Calculated properties

[HISS] FePt2Hg (space group P4/mmm): cell volume per atom = 15.8 Å^3/atom
[r2SCAN+D3(BJ)-ATM] ordered K1.5Na0.5Mo0.5W0.5O4 (space group P3m1), +0.5% [11-20] uniaxial strain: cell volume per atom = 16.7 Å^3/atom
[HSE12+SOC] LaCuZnGa2 (space group I-4m2): cell volume per atom = 19.3 Å^3/atom
[HSE06] ordered TaMo1.5W0.5 (space group Cmmm): cell volume per atom = 16.2 Å^3/atom
[r2SCAN+rVV10] MoN2 (space group P6_3/mmc), +1.2% [11-20] uniaxial strain: cell volume per atom = 9.5 Å^3/atom
[HSE06] MgSc2InN (space group P4/mmm): cell volume per atom = 17.2 Å^3/atom
[r2SCAN] PdSn2 (space group Fm-3m): cell volume per atom = 22.7 Å^3/atom; vs expt.: PdSn2 (I41/acd): volume = 21.37 Å³/atom (diffraction)
[revTPSS] SrMgSi (space group F-43m): cell volume per atom = 28.3 Å^3/atom
[vdW-DF3-opt1] ordered Sr0.5Ca1.5SnO4 (space group Pm): cell volume per atom = 13.4 Å^3/atom
[LDA] PtS (space group P4_2/m), -1.5% isotropic strain within the (001) plane: cell volume per atom = 16.3 Å^3/atom; vs expt.: unstrained PtS (P42/mmc): volume = 18.36 Å³/atom (diffraction)
[r2SCAN+D3(BJ)] GaCl (space group Cmcm), +1.6% [001] uniaxial strain (remark: doubtful: it relaxed to a cell whose proportions differ from the given one's by over 8%): cell volume per atom = 25.3 Å^3/atom
[BEEF-vdW] KSbTe2 (space group P4mm): cell volume per atom = 41.1 Å^3/atom
[PBEsol] Cu3Au-type PtCu3, +3% [110] uniaxial strain: cell volume per atom = 12.4 Å^3/atom
[PET-OMat-S (machine-learned potential)] EuMn2As2 (space group P-3m1) (remark: not the ground state): cell volume per atom = 19.0 Å^3/atom
[vdW-DF2] ordered In0.5Al0.5P (space group P-4m2), +1% isotropic strain within the (001) plane: cell volume per atom = 24.9 Å^3/atom
[HSE06] BaAu2PbTe4 (space group I222): cell volume per atom = 35.7 Å^3/atom
[r2SCAN+rVV10] BeTe (space group P-3m1): cell volume per atom = 23.7 Å^3/atom
[HSEsol] CaCu5-type SrPt5, +2.4% isotropic strain within the (10-10) plane: cell volume per atom = 18.6 Å^3/atom; vs expt.: unstrained SrPt5 (P6/mmm): volume = 18.35 Å³/atom (diffraction)
[r2SCAN] CaHgF4 (space group P4/mmm): cell volume per atom = 14.0 Å^3/atom
[LDA] ZnTe (space group P6_422), +2.4% isotropic strain within the (11-20) plane: cell volume per atom = 25.0 Å^3/atom; vs expt.: unstrained ZnTe (F-43m): volume = 28.08 Å³/atom (diffraction)
[r2SCAN] Al2SbAs (space group P4/mmm), -1.2% uniaxial strain along [110]: cell volume per atom = 20.9 Å^3/atom
[vdW-DF-C09] CaLaAuCu (space group F-43m): cell volume per atom = 22.8 Å^3/atom
[HSE06] RhIr2Al4 (space group R-3m): cell volume per atom = 14.6 Å^3/atom
[r2SCAN+SOC] ordered Ge0.5Si2.5C (space group Pmm2), +1.2% [100] uniaxial strain: cell volume per atom = 15.0 Å^3/atom